- body-centered cubic Nb (001) surface, 21.5 Å film: GGA-PBE density of states within about 0.2 eV of the Fermi level 1.347 states/eV per atom
- K2NiF4-type Ba$_{2}$RuO$_{4}$ (001) surface, 20.4 Å film: GGA-PBE magnetic moment 0.23 μB/atom
- HfWN$_{2}$ (11$\bar{2}$0) surface [P$\bar{6}$m2], 8.8 Å film: MACE-MPA-0 (machine-learned potential) surface energy 1.15 J/m2
- Sc$_{2}$GaN$_{3}$, (10$\bar{1}$0) thin film, about 8 Å thick ({211} on the underlying cubic axes), with Bi for the outermost Sc: GGA-PBEsol electron affinity 4.08 eV
- KLaHf$_{2}$O$_{6}$ (100) surface [I$\bar{4}$2m], 5.7 Å film: GGA-PBE (remark: doubtful: it includes the strain energy of another functional's geometry) surface energy 1.02 J/m2
- Ti2Nb2MnFe7 [P3m1]: PET-OMat-S (machine-learned potential) formation energy -0.22 eV/atom
- HfZr2N3 [I4/mmm], (110) surface, 9.2 Å film: r²SCAN density of states within about 0.2 eV of the Fermi level 0.380 states/eV per atom
- tetragonal HfH$_{2}$, Sn$_{\mathrm{Hf}}$, 1 in 16: GGA-PBEsol density of states within about 0.4 eV of the Fermi level 0.239 states/eV per atom
- TaVH (010) surface [Fdd2], 9.1 Å film: DFT-LDA (remark: doubtful: it includes the strain energy of another functional's geometry) surface energy 2.27 J/m2
- zinc-blende GaAs [F$\bar{4}$3m]: r²SCAN volume 22.8 Å³/atom [observed: volume 22.59 Å³/atom (diffraction)]
- rock-salt TiN [Fm$\bar{3}$m]: r²SCAN density of states within about 0.4 eV of the Fermi level 0.390 states/eV per atom
- Ti$_{4}$Co$_{7}$Ge$_{6}$ [Im$\bar{3}$m], Ru$_{\mathrm{Co}}$ (6-fold site), 14.3% Ru: GGA-PBEsol (remark: doubtful: the average over energy may be far from the value at the Fermi level itself, and can even change the other way) density of states within about 0.4 eV of the Fermi level 0.520 states/eV per atom
- InGa4P5 [Cm], (010) surface, 7.8 Å film: r²SCAN mean distance to the nearest neighbour 2.350 Å, distance between the film's outermost nuclei 6.550 Å, shortest distance between two atoms 2.314 Å
- Al2CO [P-6m2], (11-20) surface, 10.4 Å film: HSE06@PBE calculated smallest direct gap 3.396 eV
- TlBiSeTe (11$\bar{2}$0) surface [R3m], 6.5 Å film: DFT-LDA ionization potential 4.65 eV
- ordered SnS$_{1.75}$Se$_{0.25}$ [Pm], 2D sheet, 1 layer: PET-MAD-S 1.6+D3(BJ) (machine-learned potential) formation energy -0.51 eV/atom
- BaSrHfTiO$_{6}$ [Pmmm]: SevenNet-0 (machine-learned potential) formation energy -3.27 eV/atom
- NiCo$_{2}$S$_{4}$ [I4$_{1}$/amd], Sn$_{\mathrm{Co}}$, 1 in 8: GGA-PBEsol density of states within about 0.4 eV of the Fermi level 0.583 states/eV per atom
- W2C [P-31m], Cl substituting for C (site 1 of 2), 1 in 9: AM05 (remark: doubtful: it includes the strain energy of another functional's geometry) substitution energy 5.94 eV
- WGeSi (110) surface [I4mm], 18.4 Å film: rev-vdW-DF2 surface energy 2.19 J/m2
- W$_{3}$Al [Immm]: PW91 density of states within about 0.4 eV of the Fermi level 0.617 states/eV per atom
- AuCu2Al [Pmmm], (110) surface, 6.6 Å film: GGA-PBEsol surface energy 1.13 J/m2
- half-Heusler MgPtSb (110) surface [F$\bar{4}$3m], 6.7 Å film: GGA-PBEsol work function 4.18 eV
- MgZnO2 [R-3m], (11-20) surface, 7.6 Å film: DFT-LDA ionization potential 4.85 eV